formula & symmetry & method & remark & result & lab value \\
\hline
cubic TcSrO$_{3}$ & - & r2SCAN & - & largest atomic magnetic moment 1.46 μB; saturation magnetisation μ_0M_s 0.00 T; energy of the lowest non-ferromagnetic order relative to the ferromagnetic state -440 meV per magnetic atom & TcSrO3 (perovskite, Pnma): ordered moment = 1.9 μB (powder, for Tc, earlier experiment) \\
MnTiB$_{2}$O$_{6}$ & R$\bar{3}$ & r²SCAN+U & the magnetic order is undecided & largest atomic magnetic moment 4.31 μB; saturation magnetisation μ_0M_s 0.00 T; energy of the lowest non-ferromagnetic order relative to the ferromagnetic state 0.0 meV per magnetic atom & - \\
W$_{2}$VS$_{4}$Cl$_{2}$ & P$\bar{3}$m1 & r²SCAN+rVV10 & - & largest atomic magnetic moment 2.24 μB; saturation magnetisation μ_0M_s 0.00 T; energy of the lowest non-ferromagnetic order relative to the ferromagnetic state -306 meV per magnetic atom & - \\
Mn$_{4}$SbI$_{5}$ & P$\bar{1}$ & r²SCAN+U & - & largest atomic magnetic moment 4.47 μB; saturation magnetisation μ_0M_s 0.00 T; energy of the lowest non-ferromagnetic order relative to the ferromagnetic state -108 meV per magnetic atom & - \\
MnBaO$_{2}$ & Pna2$_{1}$ & r²SCAN+U+rVV10 & - & largest atomic magnetic moment 3.90 μB; saturation magnetisation μ_0M_s 0.00 T; energy of the lowest non-ferromagnetic order relative to the ferromagnetic state -75 meV per magnetic atom & - \\
Ni$_{4}$LiO$_{5}$ & I4/m & r2SCAN & - & largest atomic magnetic moment 1.51 μB; saturation magnetisation μ_0M_s 0.00 T; modulus of the electron spin polarization P(E$_{F}$) 0.0 %; energy of the lowest non-ferromagnetic order relative to the ferromagnetic state -41 meV per magnetic atom & - \\
MoP$_{2}$O$_{7}$ & P2$_{1}$ & r2SCAN & - & largest atomic magnetic moment 1.10 μB; saturation magnetisation μ_0M_s 0.17 T; energy of the lowest non-ferromagnetic order relative to the ferromagnetic state 2 meV per magnetic atom & - \\
WFeCl$_{6}$ & Cc & r²SCAN+rVV10 & - & largest atomic magnetic moment 3.61 μB; saturation magnetisation μ_0M_s 0.13 T & - \\
MnF$_{2}$ (manganous fluoride) & P4$_{2}$/nmc & r²SCAN+U & - & largest atomic magnetic moment 4.31 μB; saturation magnetisation μ_0M_s 0.00 T; energy of the lowest non-ferromagnetic order relative to the ferromagnetic state -8 meV per magnetic atom & MnF2 (rutile, P42/mnm): ordered moment = 5 μB (for Mn) \\
Be$_{2}$Co$_{3}$P & P2$_{1}$2$_{1}$2$_{1}$ & r2SCAN & - & largest atomic magnetic moment 1.07 μB; saturation magnetisation μ_0M_s 0.44 T; modulus of the electron spin polarization P(E$_{F}$) 41 %; energy of the lowest non-ferromagnetic order relative to the ferromagnetic state 18 meV per magnetic atom & - \\
CoGeO$_{4}$H$_{2}$ & Fdd2 & r²SCAN+U & - & largest atomic magnetic moment 2.60 μB; saturation magnetisation μ_0M_s 0.00 T; energy of the lowest non-ferromagnetic order relative to the ferromagnetic state -10 meV per magnetic atom & - \\
MgFe$_{2}$O$_{4}$ (magnesium ferrite) & Cmcm & HSE06 & - & largest atomic magnetic moment 3.94 μB; saturation magnetisation μ_0M_s 0.00 T; energy of the lowest non-ferromagnetic order relative to the ferromagnetic state -93 meV per magnetic atom & MgFe2O4 (magnesioferrite, Fd-3m): saturation magnetisation = 0.138 T; MgFe2O4 (spinel, Fd-3m): ordered moment = 2.48 μB (for Fe, Fe3+ on octahedral B site, 14 mol% Mg on A sites, neutron diffraction) \\
MoVBr$_{6}$ & P4$_{2}$/m & r²SCAN+U+rVV10 & - & largest atomic magnetic moment 2.27 μB; saturation magnetisation μ_0M_s 0.00 T; energy of the lowest non-ferromagnetic order relative to the ferromagnetic state -41 meV per magnetic atom & - \\
RbRuF$_{6}$ (rubidium hexafluororuthenate(V)) & R$\bar{3}$ & r²SCAN+rVV10 & - & largest atomic magnetic moment 1.62 μB; saturation magnetisation μ_0M_s 0.00 T; energy of the lowest non-ferromagnetic order relative to the ferromagnetic state -2 meV per magnetic atom & - \\
VPbSrI$_{6}$ & R3 & PBE & - & largest atomic magnetic moment 2.63 μB; saturation magnetisation μ_0M_s 0.08 T; energy of the lowest non-ferromagnetic order relative to the ferromagnetic state 0.0 meV per magnetic atom & - \\
Cu2Hf3F15 & P2/m & r2SCAN & - & largest atomic magnetic moment 0.42 μB; saturation magnetisation μ_0M_s 0.03 T; modulus of the electron spin polarization P(E$_{F}$) 100 %; energy of the lowest non-ferromagnetic order relative to the ferromagnetic state 0.0 meV per magnetic atom & - \\